{"compound": "romarchite (SnO)", "system": "sheet, 2 layers", "method": "r²SCAN+rVV10", "electron affinity [eV]": 3.56, "lab value": "SnO (P4/nmm): electron affinity 3.8 eV (printed film about 4 nm thick, UPS)"}
{"compound": "SnGe15", "space_group": "P3m1", "system": "neutral Ge vacancy (site 3 of 15), 48-atom cell", "method": "PBEsol", "total magnetic moment per cell [μ_B]": 0.082, "maximum local spin moment [μ_B]": 0.005}
{"compound": "Ge4Si", "space_group": "Imma", "system": "neutral Si-on-Ge antisite (site 4 of 4), 30-atom cell, Si-rich", "method": "PBE", "remark": "doubtful: it includes the strain energy of another functional's geometry", "defect formation energy [eV]": -0.01}
{"compound": "Al2O3", "space_group": "R-3", "system": "(11-20) surface, 9.6 Å film", "method": "PBE", "electron affinity [eV]": 3.56, "lab value": "Al2O3 (phase not stated): electron affinity 1.92 eV"}
{"compound": "Ta2NbC3", "space_group": "Immm", "method": "PBE", "formation energy [eV per atom]": -0.64}
{"compound": "orthorhombic PtMo3Se8", "space_group": "Pmm2", "system": "neutral Se-site vacancy (V_Se) (site 1 of 4), 24-atom cell, from the pure elements", "method": "PET-OMAD-S (machine-learned potential)", "remark": "doubtful: it includes the strain energy of another functional's geometry", "defect formation energy [eV]": 1.87}
{"compound": "Sn4Hf3GeN8", "space_group": "Pm", "method": "LDA", "CBM effective mass [mₑ]": 0.46}
{"compound": "(010)-oriented orthorhombic Hg2ZnTe3 surface", "space_group": "Imm2", "system": "20.0 Å film", "method": "LDA", "computed lowest direct bandgap [eV]": 0.340}
{"compound": "Al", "system": "(0001) film, about 7 Å thick, with In for the outermost Al", "method": "r2SCAN", "remark": "doubtful", "vacuum work function [eV]": 3.92}
{"compound": "HfTiN2", "space_group": "P4/mmm", "system": "(110) surface, 4.4 Å film", "method": "PBE", "vacuum work function [eV]": 2.48}
{"compound": "V2HfTa2C5", "space_group": "Immm", "system": "(010) surface, 4.4 Å film", "method": "PBE", "remark": "doubtful: it includes the strain energy of another functional's geometry", "E_surf [J m⁻²]": 1.61}
{"compound": "ferroelectric LiTaO3", "space_group": "R3c", "method": "PBEsol", "V/N [A^3/atom]": 10.5, "lab value": "volume 10.57 Å³/atom (293 K, diffraction)"}
{"compound": "orthorhombic TaNbN2", "space_group": "Pmm2", "system": "substitutional C impurity at the N site (C_N) (next to 4 Nb and 2 Ta), 25% C", "method": "PBEsol", "cell parameter a [Å]": 2.855, "b-axis length [Å]": 2.953, "c lattice constant [Å]": 5.118, "doped-site bond distance d_avg, averaged over the 6 nearest neighbours [Å]": 2.219, "ΔV_atom/V_atom [%]": 1.246}
{"compound": "CdHgSeTe", "space_group": "P3m1", "system": "(11-20) surface, 4.5 Å film", "method": "PBE", "valence band maximum below the vacuum level [eV]": 5.50}
{"compound": "Cd3Ga2SnO8", "space_group": "Cm", "method": "LDA", "V/N [A^3/atom]": 12.5}
{"compound": "cubic Sn4As3P", "space_group": "Pm-3m", "system": "neutral As-site vacancy (V_As), 32-atom cell, from the pure elements", "method": "vdW-DF-cx", "remark": "doubtful: it includes the strain energy of another functional's geometry", "defect formation energy [eV]": 1.22}
{"compound": "hexagonal close-packed Zn", "method": "PET-OMat-S (machine-learned potential)", "remark": "doubtful: it relaxed to a cell whose proportions differ from the given one's by over 8%", "V/N [A^3/atom]": 15.1, "lab value": "volume 15.21 Å³/atom (diffraction)"}
{"compound": "monoclinic In3Se2S", "space_group": "Cm", "system": "sheet, 2 layers", "method": "PBE+D3(BJ)", "electron affinity [eV]": 4.58}
{"compound": "monoclinic Sn4Si3Ge", "space_group": "Cm", "method": "PBE", "ΔH_mix relative to SnGe (Imm2) and SnSi (Imm2) [meV/atom]": 3.128, "frequency of the highest optical mode at Γ in the computed cell [1/cm]": 406.8}
{"compound": "(10-11)-oriented hexagonal TiCo6Ge6 surface", "space_group": "P6/mmm", "system": "7.6 Å film", "method": "PBE", "vacuum work function [eV]": 4.83}
{"compound": "HfSTe", "system": "substitutional Bi impurity at the Te site (Bi_Te) in a sheet, 25% Bi", "method": "LDA", "D(E) averaged from about 0.4 eV below to about 0.4 eV above EF [states/eV per atom]": 0.329}
{"compound": "triclinic Ga10AlInP10As2", "space_group": "P1", "method": "SevenNet-l3i5+D3(BJ) (machine-learned potential)", "bulk elastic modulus [GPa]": 69}
{"compound": "(0001)-oriented β-Si3N4 surface", "system": "7.2 Å film", "method": "LDA", "computed Eg [eV]": 1.86, "lab value": "bulk Si3N4 (amorphous): band gap 5.0 eV (approximate value)"}
{"compound": "RuPt", "space_group": "P-6m2", "system": "(11-20) surface, 9.6 Å film", "method": "vdW-DF-cx", "remark": "doubtful: it includes the strain energy of another functional's geometry", "E_surf [J m⁻²]": 2.95}
{"compound": "(001)-oriented body-centered cubic Au surface", "system": "14.9 Å film", "method": "r2SCAN", "computed Eg [eV]": 0.00, "lab value": "bulk Au (Fm-3m): band gap 0 eV (a metal, no gap)"}
{"compound": "Sb2O2BrI", "space_group": "P4mm", "system": "sheet, 2 layers", "method": "GLLB-SC", "remark": "doubtful", "orientationally averaged effective hole mass (harmonic average) [mₑ]": 0.706}
{"compound": "(010)-oriented orthorhombic GaAlN2 surface", "space_group": "Pmc21", "system": "16.3 Å film", "method": "PBE+D3(BJ)", "remark": "doubtful: it includes the strain energy of another functional's geometry", "E_surf [J m⁻²]": 2.09}
{"compound": "trigonal GeSiCSn", "space_group": "P3m1", "method": "PBEsol", "D(E) averaged from about 0.4 eV below to about 0.4 eV above EF [states/eV per atom]": 0.172}
{"compound": "rock-salt ZrN", "space_group": "Fm-3m", "system": "(001) surface, 6.8 Å film", "method": "PBE", "remark": "doubtful: it includes the strain energy of another functional's geometry", "E_surf [J m⁻²]": 1.33}
{"compound": "Ga3Al3P2As4", "space_group": "P3m1", "system": "Mg substituting for Al (next to 3 As and 1 P), 8.33% Mg", "method": "PBE+D3(BJ)", "remark": "doubtful: a missing or small moment may come from starting with too little spin, or none", "total magnetic moment per cell [μ_B]": 0.000, "maximum local spin moment [μ_B]": 0.000}
{"compound": "tetragonal CuZnS2", "space_group": "P-4m2", "method": "PBEsol", "D(E) averaged from about 0.4 eV below to about 0.4 eV above EF [states/eV per atom]": 0.543}
{"compound": "Fe2Ni3", "space_group": "C2/m", "system": "(100) surface, 7.2 Å film", "method": "EAM (force field)", "E_surf [J m⁻²]": 1.74}